| compound | symmetry | functional | result | measured |
|---|---|---|---|---|
| Co2Rh | P-6m2, No. 187 | MACE-MPA-0 (machine-learned potential) | VRH shear modulus G 107.1 GPa; isotropic Young's modulus in the Voigt–Reuss–Hill (VRH) scheme 276.4 GPa; second-order elastic constant C11 387.5 GPa; second-order elastic constant C12 154.1 GPa; second-order elastic constant C13 123.2 GPa; second-order elastic constant C33 400.0 GPa | - |
| AlGaLi2O4 | C2/m, No. 12 | DFT-PBEsol | VRH shear modulus G 92.93 GPa; isotropic Young's modulus in the Voigt–Reuss–Hill (VRH) scheme 228.5 GPa | - |
| HfTiSi6O16 | C2 | MACE-MPA-0 (machine-learned potential) | VRH shear modulus G 24.13 GPa; isotropic Young's modulus in the Voigt–Reuss–Hill (VRH) scheme 50.33 GPa; largest normal-mode wavenumber at the simulation cell's Brillouin-zone center 1142 cm^-1; alloy formation enthalpy from the C2 parent compounds TiSi3O8 and HfSi3O8 -0.845 meV atom⁻¹ | - |
| ZnSnO3 (zinc metastannate) | C2/m, No. 12 | DFT (LDA) | VRH shear modulus G 48.67 GPa; isotropic Young's modulus in the Voigt–Reuss–Hill (VRH) scheme 130.9 GPa | - |
| Sn3PbTe4 | Pm-3m | r2SCAN+rVV10 | VRH shear modulus G 30.48 GPa; isotropic Young's modulus in the Voigt–Reuss–Hill (VRH) scheme 74.96 GPa; alloy formation enthalpy from the Fm-3m parent compounds SnTe and PbTe 5.646 meV atom⁻¹; VRH Poisson's ratio 0.230; v_L (polycrystal) 3.551 km s⁻¹; S-wave velocity of the polycrystalline material 2.103 km s⁻¹ | - |
| W6Ta | C2/m, No. 12 | EAM (force field) | VRH shear modulus G 141.8 GPa; isotropic Young's modulus in the Voigt–Reuss–Hill (VRH) scheme 365.6 GPa | - |
| zinc-blende gallium antimonide | - | PET-OMAD-S (machine-learned potential) | VRH shear modulus G 26.31 GPa; isotropic Young's modulus in the Voigt–Reuss–Hill (VRH) scheme 66.75 GPa; second-order elastic constant C11 71.02 GPa; second-order elastic constant C12 36.55 GPa; second-order elastic constant C44 34.94 GPa; VRH Poisson's ratio 0.268 | shear modulus 35.4 GPa (zincblende, isotropic polycrystal average), Young's modulus 76 GPa (sphalerite), C11 88.34 GPa (single crystal, 300 K), C12 40.23 GPa (single crystal, 300 K), C44 43.2 GPa (zinc blende, 300 K), Poisson's ratio 0.31 (zincblende) |
| YNbO4 (yttrium niobate) | P2/c, No. 13 | SevenNet-l3i5 (machine-learned potential) | VRH shear modulus G 59.13 GPa; isotropic Young's modulus in the Voigt–Reuss–Hill (VRH) scheme 155.5 GPa; VRH Poisson's ratio 0.315; v_L (polycrystal) 6.383 km s⁻¹; S-wave velocity of the polycrystalline material 3.319 km s⁻¹; θ_D from the mean sound velocity 474.3 K | - |
| Zn2CdMgO4 | Pm, No. 6 | revPBE+D3 | VRH shear modulus G 28.12 GPa; isotropic Young's modulus in the Voigt–Reuss–Hill (VRH) scheme 77.74 GPa | - |
| CoCu | P-3m1 | MACE-MPA-0 (machine-learned potential) | VRH shear modulus G 62.97 GPa; isotropic Young's modulus in the Voigt–Reuss–Hill (VRH) scheme 166.8 GPa; second-order elastic constant C11 261.4 GPa; second-order elastic constant C12 136.0 GPa; second-order elastic constant C13 87.11 GPa; second-order elastic constant C33 284.4 GPa | - |
| NbTa4HfN6 | Cm, No. 8 | SevenNet-0 (machine-learned potential) | VRH shear modulus G 107.6 GPa; isotropic Young's modulus in the Voigt–Reuss–Hill (VRH) scheme 289.9 GPa; largest normal-mode wavenumber at the simulation cell's Brillouin-zone center 631.1 cm^-1 | - |
| WAu2S4 | P-42m, No. 111 | MACE-MPA-0+D3(BJ) (machine-learned potential) | VRH shear modulus G 15.85 GPa; isotropic Young's modulus in the Voigt–Reuss–Hill (VRH) scheme 40.93 GPa; second-order elastic constant C11 104.5 GPa; second-order elastic constant C12 31.33 GPa; second-order elastic constant C13 14.97 GPa; second-order elastic constant C33 28.02 GPa | - |
| AlCrMnVO6 | R3, No. 146 | PET-OMat-S (machine-learned potential) | VRH shear modulus G 50.70 GPa; isotropic Young's modulus in the Voigt–Reuss–Hill (VRH) scheme 139.3 GPa; second-order elastic constant C11 261.3 GPa; second-order elastic constant C12 206.1 GPa; second-order elastic constant C13 118.6 GPa; second-order elastic constant C33 260.9 GPa | - |
| Ga2AlAs3 | Cm, No. 8 | SevenNet-0+D3(BJ) (machine-learned potential) | VRH shear modulus G 28.95 GPa; isotropic Young's modulus in the Voigt–Reuss–Hill (VRH) scheme 75.98 GPa | - |
| InScN2 | P3m1, No. 156 | DFT-PBEsol | VRH shear modulus G 47.16 GPa; isotropic Young's modulus in the Voigt–Reuss–Hill (VRH) scheme 127.2 GPa; second-order elastic constant C11 225.4 GPa; second-order elastic constant C12 124.7 GPa | - |
| MoW2Ta2 | Fmm2, No. 42 | EAM (force field) | VRH shear modulus G 105.7 GPa; isotropic Young's modulus in the Voigt–Reuss–Hill (VRH) scheme 278.0 GPa; VRH Poisson's ratio 0.315; v_L (polycrystal) 4.862 km s⁻¹; S-wave velocity of the polycrystalline material 2.529 km s⁻¹; θ_D from the mean sound velocity 330.4 K | - |